Computed values

α-GaAsO4 (P3121), biaxial ε∥ = -3%, (11-20) plane / PBE / average electron effective mass: 0.43 m₀
HfWN2 (P-6m2), +3.38% shear strain between [0001] and [11-20] / LAK / electronic DOS in a window of about ±0.2 eV centered on the Fermi energy: 0.241 states/eV per atom / mean magnitude of the group velocity on the Fermi surface: 2.677 10⁵ m/s
pyrite PtP2 / HSE06@PBE / calculated bandgap: 1.69 eV
ferroelectric LiNbO3 (R3c), started as Cc / PBEsol (remark: doubtful: it includes the strain energy of another functional's geometry) / energy per atom referenced to the R-3c structure: -32.90 meV per atom
SnSi2CGe2 (I-4m2) / r2SCAN / enthalpy of formation: 0.43 eV/atom
ZrN (P63/mmc), uniaxial strain ∥ [0001]: -1% / SevenNet-0 (machine-learned potential) / volume: 12.6 Å3/atom [measured: unstrained ZrN (Fm-3m): volume = 11.99 Å³/atom (diffraction)]
LiBSe2 (P3m1), biaxial ε∥ = +1.5%, (0001) plane / MACE-MPA-0 (machine-learned potential) / E(ε) − E(0): 2.173 meV per atom / mean biaxial stress (tension positive): 1.200 GPa
Ba2ZrSnO6 (Fm-3m) / PBEsol / lattice constant a: 8.301 Å / calculated density: 6.742 g/cm^3 / ⟨dNN⟩: 2.244 Å
hcp Zn (P63/mmc) / PBE (remark: doubtful) / electronic DOS in a window of about ±0.2 eV centered on the Fermi energy: 0.197 states/eV per atom
RuCuAl4 (P21/m), uniaxial strain ∥ [001]: +3% / PET-MAD-S 1.6 (machine-learned potential) / E(ε) − E(0): 6.319 meV per atom / uniaxial normal stress (compression negative): 4.335 GPa
Ca2Si2AsP2Cl3 (Cm) / PBE / volume: 25.5 Å3/atom
In6GaSb7 (R3m) / MS2 (remark: doubtful) / electronic DOS in a window of about ±0.4 eV centered on the Fermi energy: 0.034 states/eV per atom